compound & space group & system & functional & remark & result & measured \\
\hline
Be1 Te1 & P6₃mc & - & the Wannier-Mott model (on r²SCAN's masses and permittivity) & by the Wannier-Mott model & calculated binding energy of the exciton that the optical gap counts 0.05 eV & - \\
MgRh2Sn & Fm-3m & - & DFT (r2SCAN) & - & magnetic moment 0.00 μB/atom & - \\
ordered BSe₀.₅S₀.₅ & R3̄m & - & r²SCAN+D4 & - & magnetic moment 0.00 μB/atom & - \\
Ba2PtO & P63/mmc & - & hybrid DFT (HSE06) & - & calculated least direct gap 2.16 eV & - \\
Hg1 Lu2 S4 & Pnma & (010)-oriented surface & r²SCAN+rVV10 & perhaps lowered by a distortion & surface energy 0.81 J/m2 & - \\
C1 Hf1 Li1 N3 & R3̄m & - & DFT (r2SCAN) & - & mean surface energy of the equilibrium shape 0.67 J/m²; share of the equilibrium shape on its main form of face 57 %; flatness of the equilibrium shape 1.46; elongation of the equilibrium shape 1; sphericity of the equilibrium shape 0.83; formation energy of a 5 nm particle -1.001 eV per atom & - \\
Ge1 Ni2 P1 Tb1 & I4mm & - & DFT (r2SCAN) & - & density 8.47 g/cm³; energy above competing phases -8 meV/atom; states at Fermi level 0.42 per eV per atom & - \\
SiO2: α-quartz with 1 N and 1 O added, in charge state −2, structure 25f4a2 & - & - & DFT (r2SCAN) & - & energy from the start -0.68 eV & - \\
Bi1 Cr2 Li1 O8 & C2 & - & r²SCAN+rVV10 & - & formation energy -1.84 eV/atom & - \\
Na4 O4 Si1 & Cmcm & - & DFT (r2SCAN) & - & density 2.68 g/cm³; energy above competing phases 76 meV/atom; cohesive energy 4.46 eV/atom & Na4 O4 Si1 (hexagonal): density 2.5 g/cm³ \\
Si: silicon with 2 N, 1 Si and 1 H added, in charge state +1, structure b84988 & - & - & PBEsol & - & energy from the start -1.22 eV & - \\
Ba1 Ge1 In2 Te6 & I422 & - & r²SCAN+rVV10 & - & volume 37.2 Å³/atom & - \\
Br1 Ca2 Sb1 & I4₁/amd & - & DFT (r2SCAN) & - & magnetic moment 0.00 μB/atom & - \\
Fe2 Hf1 Si2 & I4/mmm & - & DFT (r2SCAN) & - & density 8.21 g/cm³; energy above competing phases 40 meV/atom; cohesive energy 5.50 eV/atom; states at Fermi level 0.26 per eV per atom & - \\
Au1 La2 Pt1 & Fm3̄m & - & r²SCAN+rVV10 & - & volume 25.1 Å³/atom & - \\
Pt3 Sn1 & I4/mmm & - & DFT (r2SCAN) & - & magnetic moment 0.00 μB/atom & - \\
Co1 Ga5 Ti1 & P4/mmm & - & DFT (r2SCAN) & - & formation energy -0.32 eV/atom & - \\
Ac1 Cu1 O2 & Pnma & - & hybrid DFT (HSE06) & - & calculated band gap 3.90 eV & - \\
Cl7 In1 Pd1 & C2/m & - & r²SCAN+rVV10 & - & volume 24.7 Å³/atom & - \\
Cl3 Y1 & Cmcm & - & r²SCAN+D4 & - & formation energy -2.68 eV/atom & Cl3 Y1 (C2/m): formation enthalpy -1000 kJ/mol (298 K, evaluated from experimental literature data) \\
As1 Np1 Te1 & P2₁/m & - & DFT (r2SCAN) & - & formation energy -1.17 eV/atom & - \\
Li6 O2 Po1 & Fd3̄m & - & DFT (r2SCAN) & - & calculated least direct gap 3.31 eV & - \\
Ac2 Ba2 La2 Rh11 & P3̄m1 & - & DFT (PBE) & - & volume 21.3 Å³/atom & - \\
Ba2 Ga1 Ir1 & P2₁/m & - & DFT (r2SCAN) & - & magnetic moment 0.00 μB/atom & - \\
Mo4 P5 Tc1 & P6̄m2 & - & DFT (PBEsol) & - & volume 14.0 Å³/atom & - \\
SnSe, doped with 10^18.1 cm⁻³ Na, grown at 200 °C with anion share 1 & - & - & HSE (33% exact exchange) defect energies in mass action & - & log10 of the holes per cm³ 18.10; supersaturation 0.00504 eV & - \\
Ge1 Pr2 Rh3 & R3̄m & - & DFT (r2SCAN) & - & density 9.79 g/cm³; energy above competing phases 4 meV/atom; states at Fermi level 0.52 per eV per atom & - \\
YIrI & P-3m1 & no spin & r²SCAN+rVV10 & - & calculated band gap 0.00 eV & - \\
Ca1 Ni4 Th1 & P6/mmm & - & DFT (r2SCAN) & - & volume 18.2 Å³/atom & - \\
Ga1 Pt2 Sb1 Zr2 & I4̄2d & interstitial H (Hᵢ) & DFT (r2SCAN) & - & binding energy of one added H atom -1.20 eV; volume that one added H atom takes up 2.0 Å³; change of the cell's net moment with one H atom added 0.00 μB & - \\
Ba3In2O5Cl2 & I4/mmm & - & DFT (r2SCAN) & - & density 5.79 g/cm³; energy above competing phases -4 meV/atom; cohesive energy 4.83 eV/atom & - \\
Th2Ru2In & P4/mbm & - & DFT (PBE) & - & magnetic moment 0.00 μB/atom & - \\